Task: estimate the r2SCAN result for MoFeCoGe (molybdenum iron cobalt germanide) (space group F-43m).
Answer: magnetic moment 0.73 Bohr magnetons per atom

Task: estimate the HSE06 result for intermetallic Fe9Al2In (space group P-3m1).
Answer: magnetic moment 2.15 Bohr magnetons per atom

Task: estimate the HSEsol result for intermetallic YUBi2 (space group P4/mmm).
Answer: magnetic moment 0.68 Bohr magnetons per atom

Task: estimate the optB88-vdW+SOC result for Co8Fe4Si3Ge (space group Pm-3m).
Answer: magnetic moment 1.29 Bohr magnetons per atom

Task: estimate the LDA result for VTe2 (vanadium telluride) (space group P63mc).
Answer: magnetic moment 0.34 Bohr magnetons per atom

Q: What does PBEsol give for Fe2Mo (space group P63/mmc) (-0.75% biaxial strain in the (11-20) plane)?
A: The magnetic moment is 0.41 Bohr magnetons per atom.

Q: What does PBEsol give for Mn2RhAuSb2 (manganese rhodium gold antimonide) (space group P-4m2)?
A: The magnetic moment is 1.34 Bohr magnetons per atom.

Task: estimate the PBEsol result for intermetallic Ru2CoNi2Al3 (space group R3m).
Answer: magnetic moment 0.31 Bohr magnetons per atom

Task: estimate the r2SCAN result for intermetallic NbNi8 (space group I4/mmm).
Answer: magnetic moment 0.25 Bohr magnetons per atom

Q: What does HSE06 give for FeS6F2 (space group P-1) (spins ferromagnetic)?
A: The magnetic moment is 0.44 Bohr magnetons per atom.

Q: What does AM05 give for MnCoSi (manganese cobalt silicide) (space group I4mm) (on the lattice of MnCoGe)?
A: The magnetic moment is 0.93 Bohr magnetons per atom.

Task: estimate the LDA result for intermetallic Pt7Ni (space group Fm-3m).
Answer: magnetic moment 0.19 Bohr magnetons per atom

Task: estimate the TASK result for Cd3MnS3Se (space group Amm2) (+2% biaxial strain in the (001) plane).
Answer: magnetic moment 0.62 Bohr magnetons per atom

Q: What does HSE06 give for CuCoCl3I (space group P1)?
A: The magnetic moment is 0.67 Bohr magnetons per atom.

Q: What does PBEsol+SOC give for BaCu3O4 (space group Cmmm) (+2.25% uniaxial strain along [001]) (remark: doubtful)?
A: The magnetic moment is 0.06 Bohr magnetons per atom.

Q: What does PBEsol give for MnOsSi2 (space group P21)?
A: The magnetic moment is 0.21 Bohr magnetons per atom.

Q: What does LDA give for FeCl2F6 (space group R-3) (on the lattice of OsCl2F6)?
A: The magnetic moment is 0.22 Bohr magnetons per atom.

Q: What does v2-sregTM give for Co2Ni9As (cobalt nickel arsenide) (space group P4/mmm) (-2.4% biaxial strain in the (001) plane, other dimensions held)?
A: The magnetic moment is 0.68 Bohr magnetons per atom.

Q: What does PBEsol give for Cs2CuMnI5Cl (space group Fmm2) (spins 120° spiral)?
A: The magnetic moment is 0.00 Bohr magnetons per atom.

Task: estimate the rVV10 result for Mn2Fe3In4 (space group P-3m1) (at 12 GPa).
Answer: magnetic moment 1.32 Bohr magnetons per atom

Task: estimate the r2SCAN result for CuAl2-type FeGe2 (+0.75% uniaxial strain along [001]).
Answer: magnetic moment 0.57 Bohr magnetons per atom

Task: estimate the HSE06 result for intermetallic Fe6PtPdMn2 (space group P4mm).
Answer: magnetic moment 2.75 Bohr magnetons per atom

Q: What does HISS give for TiPdNi2Ge2 (titanium palladium nickel germanide) (space group P4mm)?
A: The magnetic moment is 0.39 Bohr magnetons per atom.

Q: What does optB86b-vdW give for Co2B (cobalt boride) (space group I4/mcm) (+1% uniaxial strain along [110])?
A: The magnetic moment is 0.57 Bohr magnetons per atom.
In the lab, Co2B (I4/mcm) shows a net moment of 0.54 μB/atom (at a low temperature, by magnetometry, on a single crystal).